[rev-vdW-DF2] SnSi4C in P3m1: ΔEf = 0.28 eV atom⁻¹
[GGA-PBEsol] tetragonal HfTa₃Mo₄ in P4/mmm, #123: ΔEf = -0.14 eV atom⁻¹
[PET-OMat-S+D3(BJ) (machine-learned potential)] trigonal ordered Mg₀.₅Cd₀.₅S₀.₈₇₅Se₀.₁₂₅ in P3m1, #156: ΔEf = -1.05 eV atom⁻¹
[rev-vdW-DF2] rhombohedral Ca₂N in R3̄m, #166: ΔEf = -0.90 eV atom⁻¹
[GGA-PBEsol] rhombohedral SrAgCl₆ in R3̄m, #166: ΔEf = -1.02 eV atom⁻¹
[DFT-LDA] CuCo5 in Cmmm (remark: doubtful: it includes the strain energy of another functional's geometry): ΔEf = 0.13 eV atom⁻¹
[r2SCAN meta-GGA] hexagonal YZnGa in P6₃/mmc, #194: ΔEf = -0.67 eV atom⁻¹
[r2SCAN meta-GGA] β-FeB in Pnma, #62 (remark: doubtful): ΔEf = -0.24 eV atom⁻¹; vs lab value: formation enthalpy = -71.2 kJ/mol (powder, 298 K)
[GGA-PBEsol] tetragonal Co₂Ag in I4/mcm, #140: ΔEf = 0.81 eV atom⁻¹
[PET-OMat-S (machine-learned potential)] tetragonal In₃PAs₂ in I4̄m2, #119: ΔEf = -0.23 eV atom⁻¹
[PET-MAD-S 1.6 (machine-learned potential)] tetragonal ordered NbW₀.₂₅Mo₀.₇₅ in I4/mmm, #139, I4/mmm order with 50% unlike pairs: ΔEf = -0.07 eV atom⁻¹
[mBEEF] orthorhombic Ni₄Cu₃Ag₂ in Imm2, #44 (remark: doubtful: it includes the strain energy of another functional's geometry): ΔEf = 0.19 eV atom⁻¹
[r2SCAN meta-GGA] orthorhombic Pt₅Ni₇ in Pmmm, #47 (remark: doubtful: it includes the strain energy of another functional's geometry): ΔEf = -0.08 eV atom⁻¹
[r2SCAN meta-GGA] tetragonal Pd₄SnSb in P4mm, #99: ΔEf = -0.45 eV atom⁻¹
[GGA-PBEsol] orthorhombic Ti₄GeN₂ in Cmcm, #63: ΔEf = -1.45 eV atom⁻¹
[HSE06 hybrid DFT] hexagonal Ti₄Al₃ in P6/mmm, #191: ΔEf = -0.38 eV atom⁻¹
[SOGGA] orthorhombic ordered Zr₀.₅Ti₀.₅TaSi₂Ge₂ in Pmm2, #25 (remark: doubtful: it includes the strain energy of another functional's geometry): ΔEf = -0.48 eV atom⁻¹
[GGA-PBEsol] rhombohedral Co₃Ni₃In₂ in R3m, #160: ΔEf = 0.11 eV atom⁻¹
[rev-vdW-DF2] trigonal ordered Ti₀.₅Zr₀.₅SSe in P3̄m1, #164: ΔEf = -1.40 eV atom⁻¹
[revTPSS] SbTlF6 in R-3 (remark: doubtful: it includes the strain energy of another functional's geometry): ΔEf = -2.24 eV atom⁻¹
[BEEF-vdW] trigonal Mo₃Co₂NiSi₃ in P3m1, #156: ΔEf = 0.07 eV atom⁻¹
[GGA-PBEsol] TaAlCo3Cu in R3m: ΔEf = -0.17 eV atom⁻¹
[SOGGA] rhombohedral Zr₄AlN₅ in R3̄m, #166 (remark: doubtful: it includes the strain energy of another functional's geometry): ΔEf = -1.75 eV atom⁻¹
[PBEsol+D3] monoclinic ZnN₆ in P2₁/c, #14 (remark: doubtful: it includes the strain energy of another functional's geometry): ΔEf = 0.24 eV atom⁻¹; vs lab value: ZnN6 (phase not stated): formation enthalpy = 52 kcal/mol, or 0.322 eV/atom (298.15 K)